| crystal | symmetry | system | functional | remark | result | measured |
|---|---|---|---|---|---|---|
| adsorbed CH3C(C)(CH3)NH2 on Mo(110) | - | - | r2SCAN+rVV10//rev-vdW-DF2 | the same calculation in rev-vdW-DF2 missed its lab check | formation energy (against CH4(g), NH3(g) and H2(g)) 1.89 eV | - |
| Ti2Cu | I4/mmm, tetragonal | - | DFT (PBEsol) | - | lattice constant a 2.898 Å; lattice constant c 10.601 Å | a = 2.943, c = 10.784 Å |
| gas-phase electron-impact dissociative ionization WO2S + e⁻ → S⁺ + WO2 + 2e⁻ | - | - | ωB97M-V//ωB97X-D3(BJ) | not checked against measurements; spin-contaminated | thermochemical threshold energy at 0 K 14.69 eV | - |
| ordered Mg0.5Cd0.5Ag | Fm-3m, cubic | - | r2SCAN + SOC + Boltzmann transport | the same calculation in r2SCAN missed its lab check | electron mean free path at 295 K, as ρλ over the phonon-limited resistivity 20.9 nm; current-weighted electron mean free path at 295 K 21.9 nm | - |
| amorphous In-Zn oxide (In:Zn = 1:3) | - | In atom (bonded to 5 O; to 6 O without the defect; 2.44 Å from the defect) at an O vacancy holding two H (charge +2; as one H on metal and a hydroxyl; the missing O was bonded to 1 In and 3 Zn; nearest metals Zn at 2.0 Å, Zn at 2.3 Å, Zn at 2.4 Å, In at 2.4 Å and Zn at 3.2 Å) | DFT (r2SCAN) | such values missed their lab check, which had only other elements; a learned potential made the glass | quadrupole coupling C_Q of ¹¹⁵In 270 MHz; field-gradient asymmetry η 0.72 | - |
| dissociation of adsorbed CH3C(CH2)N into adsorbed CH2C(CH2)N and H on the Ni/Si-terminated NiSi(111) surface | - | - | harmonic transition-state theory on optB88-vdW//rev-vdW-DF2 | the same calculation in rev-vdW-DF2 missed its lab check on barriers | log10 of the forward rate constant in s⁻¹ (200 °C) 2.0; log10 of the forward rate constant in s⁻¹ (300 °C) 3.8; log10 of the forward rate constant in s⁻¹ (400 °C) 5.1 | - |
| the reaction SiH2I* → SiHI* + H* on Si-terminated Mo5Si3(110) | - | - | optB88-vdW//rev-vdW-DF2 | not checked against measurements | reaction energy (each species adsorbed separately) -0.10 eV | - |
| pristine Ru(0001) | - | reaction RuO4 → RuO3* + O* at a full inhibitor layer of isopropanol (bound by iPrOH → C3H7O* + ½ H2; 3.8 per nm²), 1.57 nm² cell | r2SCAN+rVV10 | not checked against measurements; the inhibitors move aside, over an unknown barrier | reaction energy (from the separated reactants to the adsorbed products) -5.62 eV | - |
| gas-phase reaction Al(CH2CHCH2)(CH3)2 → Al(CH3) + CH3CH2CHCH2 | - | - | rev-vdW-DF2//PBE0-D3(BJ) | the same calculation in ωB97M-V missed its lab check on main-group barriers | activation enthalpy at 298 K (one step) 224.4 kJ/mol | - |
| slab model of the tetragonal HfO2 (100) surface (P42/nmc, free-standing, 8 cation layers) | - | indexed on a 3.6 × 3.6 × 5.2 Å cell, with 2 H2O taken up on each face per 37 Å² cell | r2SCAN+rVV10 | not checked against measurements | mean cation Bader charge in cation layer 1 (counted from the surface, mean of both faces) 2.64 e; mean cation Bader charge in cation layer 2 (counted from the surface, mean of both faces) 2.67 e; mean cation Bader charge in cation layer 3 (counted from the surface, mean of both faces) 2.67 e; mean cation Bader charge in cation layer 4 (counted from the surface, mean of both faces) 2.67 e | - |
| XeF2 on mono-H-terminated Si(100)-(2×1), both dimer atoms carrying one H each | - | coverage 0.85 per nm², reacted: split into Xe (unbound) and 2 × F (on Si), 2 Xe-F bonds opened | RPBE-D3//r2SCAN+rVV10 | not checked against measurements; other products may be lower | reactive adsorption energy from the gas (negative if exothermic) -6.08 eV | - |
| V-substituted 2H-WSe2 (P63/mmc, 3.12% of W replaced, N_V = 5.0×10²⁰ cm⁻³) | - | bulk layered crystal, periodic array of neutral dopants, at the undoped r2SCAN+rVV10 lattice, no spin-orbit coupling | TASK on r2SCAN+rVV10 geometries | not checked against measurements; the sampled k-points may miss some valleys | Fermi level below the valence band edge (undoped host with as many holes in jellium) 0.265 eV | - |
| initially bare α-Al2O3(0001) slab carrying 5.1 adsorbed HCl per nm² | - | removal of one surface atom as AlCl3(g), 1.37 nm² cell | rev-vdW-DF2//r2SCAN+rVV10 | not checked against measurements; an upper bound | removal energy (at the easiest site found, with any ligands taken from the surface) 5.81 eV | - |
| SiOCH model surface of methylated a-SiO2 (2.8 Si-CH3/nm², 1.4 OH/nm²) | - | reaction O-[C4H12NSi]* + RuCp2 → O-Ru(C5H5)* + [C4H12NSi]C5H5 (RuCp2 = bis(cyclopentadienyl)ruthenium) at a full inhibitor layer of bis(dimethylamino)dimethylsilane (bound by SiMe2(NMe2)2 + H* → SiC4H12N* + C2H7N; 0.7 per nm²), 1.45 nm² cell | rev-vdW-DF2//r2SCAN+rVV10 | not checked against measurements; a higher saddle may lie on the way; one patch of a glass that a learned potential made; the slab may have a lower form | transition-state energy (relative to the separated reactants) 2.96 eV; activation barrier (from the adsorbed state) 3.53 eV | - |
| the reaction Mo(HBr)(NH)* → Mo(NH)* + HBr* on Mo/N-terminated β-Mo2N(001) | - | - | optB88-vdW//rev-vdW-DF2 | the same calculation in rev-vdW-DF2 missed its lab check | activation barrier from the adsorbed reactant 0.28 eV | - |
| the gas-phase dissociation GeHF → GeH + F | - | - | ωB97M-V//ωB97X-D3(BJ) | not checked against measurements | bond dissociation energy at 0 K 5.28 eV | - |
| the aqueous cleavage of the Si-O bond of Si(CH3)3-OSi(OH)3 (a cluster model of a silylated oxide or low-k film) by water (helped by H2PO4⁻) | - | 3 further explicit waters, etchant at 1 mol/L, direct path with no adduct | PBE0-D3(BJ)/SMD//B3LYP-D4 | this method missed its lab check | Gibbs energy of the reactant complex relative to the separated reactants (25 °C) -5.5 kJ/mol; Gibbs energy of the transition state relative to the separated reactants (Si-O forms, Si-O breaks and 4 H transfers, 25 °C) 106.4 kJ/mol; Gibbs energy of the product complex relative to the separated reactants (25 °C) 5.1 kJ/mol | - |
| polar orthorhombic (Pca21) Hf0.5Zr0.5O2 with La on 6.25% of the cation sites and compensating vacancies on 1.56% of the O sites | - | (111) film at +1% biaxial strain, one quasi-random Hf15Zr15La2O63 cell, single domain, axis 1 the long one and 3 along the polarization as counted from fluorite | DFT (LDA) | not checked against measurements | piezoelectric constant d33,f of a clamped film (along its normal) -1.84 pm/V | - |
| an isolated pair of neutral Sn and Sb atoms | - | lowest electronic state found, the interaction energy over the bare nuclei's repulsion | scalar-relativistic r2SCAN | not checked against measurements | screening function (1.4 Å apart) 0.00194; screening function (1.5 Å apart) 0.00136; screening function (1.6 Å apart) 0.000935; screening function (1.8 Å apart) 0.000389; screening function (2 Å apart) 8.94e-05; screening function (2.2 Å apart) -6.62e-05 | - |
| amorphous In-Zn mixed oxide with a molar In-to-Zn ratio of 5:1 | - | O atom (bonded to 2 In and 2 Zn; 3.85 Å from the defect) at interstitial H (charge -1; as H on metal; nearest metals In at 1.9 Å, In at 2.0 Å, In at 2.2 Å, In at 3.2 Å and Zn at 3.3 Å) | LAK on r2SCAN geometries | such values missed their lab check; a learned potential made the glass; usually not the lowest form at this charge; the sign means little, as η is near 1 | quadrupole coupling C_Q of ¹⁷O -2.23 MHz | - |
| gas-phase ligand-exchange reaction WF6 + BH3 → WHF5 + BH2F | - | - | r2SCAN-D4//ωB97X-D3(BJ) | not checked against measurements | reaction enthalpy at 298 K 34.9 kJ/mol | - |
| amorphous In-Ga-Zn oxide (In:Ga:Zn = 3:1:2) | - | O atom (bonded to 2 In and 2 Zn; 3.04 Å from the defect) at interstitial H (charge -1; as H on metal; nearest metals In at 1.8 Å, Zn at 1.8 Å, In at 2.8 Å, Zn at 2.8 Å and Zn at 3.0 Å) | DFT (r2SCAN) | such values missed their lab check; a learned potential made the glass; usually not the lowest form at this charge; includes a lasting rearrangement of the glass | quadrupole coupling C_Q of ¹⁷O -2.39 MHz; field-gradient asymmetry η 0.61 | - |
| HfI2 on Hf/N-terminated HfN(100) | - | - | rev-vdW-DF2 | - | shortest bond from adsorbate Hf to surface N 2.09 Å; shortest bond from adsorbate Hf to surface Hf 3.11 Å; shortest bond from adsorbate I to surface Hf 3.04 Å; Hf-I bond length within the adsorbate 2.81 Å | - |
| the gas-phase dissociative ionization e⁻ + Ti(MeCp)I3 → TiI3 + MeCp⁺ + 2 e⁻ | - | - | PBE0-D3(BJ)//ωB97X-D3(BJ) | not checked against measurements; the double hybrid and the other functionals disagree; a ground state's spin is unsure | thermochemical threshold energy at 0 K 11.22 eV | - |